DFT results

Compound, Space group, System, Theory, Remark, Result, experiment
ZnNi2Sb, Fm-3m, -, r²SCAN, -, theoretical density 9.284 g/cm^3; nearest-neighbor distance averaged over all atoms 2.606 Å; a-axis lattice constant 6.017 Å; mean Zn-site bond distance (CN = 8) 2.606 Å, -
V2InN, R-3m, -, SCAN, -, DOS within ~0.2 eV of E_F 0.887 states/eV per atom; mean magnitude of the group velocity on the Fermi surface 3.212 10⁵ m/s, -
CGe2Si5, P3m1, -, PBEsol, -, theoretical band gap 0.0 eV, -
SrGaTlS4, P4/nbm, -, r²SCAN, -, volume per atom 25 Å³ per atom, -
TiP-type ZrAs, -, initially P63/mmc, PBEsol, -, a-axis lattice constant 3.782 Å; unit cell dimension c 12.83 Å; theoretical density 6.946 g/cm^3; nearest-neighbor distance averaged over all atoms 2.678 Å; shortest Zr nearest-neighbor distance 2.645 Å, "a = 3.804, c = 12.867 Å (diffraction)"
ordered NaSn0.5Ge0.5Cl3, R3, -1.5% [1-100] uniaxial strain, HSE06, -, theoretical band gap 4.6 eV, -
In3AlAs4, Pm, -, r2SCAN+SOC, -, volume per atom 27 Å³ per atom, -
YAgTe2, P-3m1, -, PBEsol, -, theoretical band gap 0.3 eV, -
CuAu3, Cmmm, -, MS-PBEl, doubtful: it includes the strain energy of another functional's geometry, ΔE_f 0.0 eV per atom, "CuAu3 (phase not stated): formation enthalpy = -16.1 kJ/mol, or -0.0417 eV/atom (298 K)"
PbYO2Cl, I4mm, -, SevenNet-l3i5 (machine-learned potential), -, volume per atom 21 Å³ per atom, -
ZnSb, P-1, -, LDA, -, volume per atom 24 Å³ per atom, ZnSb (Pbca): volume = 24.41 Å³/atom (diffraction)
PbSiGe6, I-4, -, SCAN, -, DOS within ~0.4 eV of E_F 0.045 states/eV per atom, -
ordered Ga0.5Al0.5Se0.5S0.5, P3m1, (0001) in-plane biaxial strain of -2%, PBEsol on HSE06 bands + spin-orbit coupling, -, "isotropic average of the electron mobility at room temperature 60.34 cm²/(V s); electron mobility (strain-plane average, 300 K) 57.30 cm²/(V s); μ_e at room temperature (⊥ strained plane) 66.43 cm²/(V s); isotropically averaged hole mobility (T = 300 K) 41.71 cm²/(V s); average hole mobility in the strained plane at room temperature 11.66 cm²/(V s); p-type carrier mobility at room temperature, perpendicular to the plane of applied strain 101.8 cm²/(V s)", -
AuKBr2, P63/mmc, -, PET-MAD-S 1.6 (machine-learned potential), -, ΔE_f -1.1 eV per atom, -
Ba2AlGa3Te8, P-42m, -, r²SCAN, -, ΔE_f -1.0 eV per atom, -
TaLuSe4, P2/c, -, PET-MAD-S 1.6 (machine-learned potential), -, volume per atom 24 Å³ per atom, -
Pt2RuZr3, P4/mmm, -, rev-vdW-DF2, -, DOS within ~0.4 eV of E_F 0.791 states/eV per atom, -
PtPbSeTe, Amm2, -, r2SCAN+rVV10, -, volume per atom 24 Å³ per atom, -
Cu, R-3m, -, r2SCAN+rVV10, -, theoretical band gap 0.0 eV, "Cu (Fm-3m): band gap = 0 eV (a metal, no gap)"
HfRb2Cl2I4, C2/m, +0.5% [100] uniaxial strain, HSE06, -, theoretical band gap 3.4 eV, -
Sn7STe6, R-3m, -, PBEsol, without LO-TO splitting, highest-frequency Γ mode without LO–TO splitting 184 cm^-1, -
Cd2RaSb2, P-3m1, at 2 GPa, HSE06, -, volume change -4.527 %, -
In2NiY, Cmcm, -, HISS, -, DOS within ~0.4 eV of E_F 0.347 states/eV per atom, -
Al2CuPt3, P4/mmm, -, HSE06, -, ΔE_f -0.9 eV per atom, -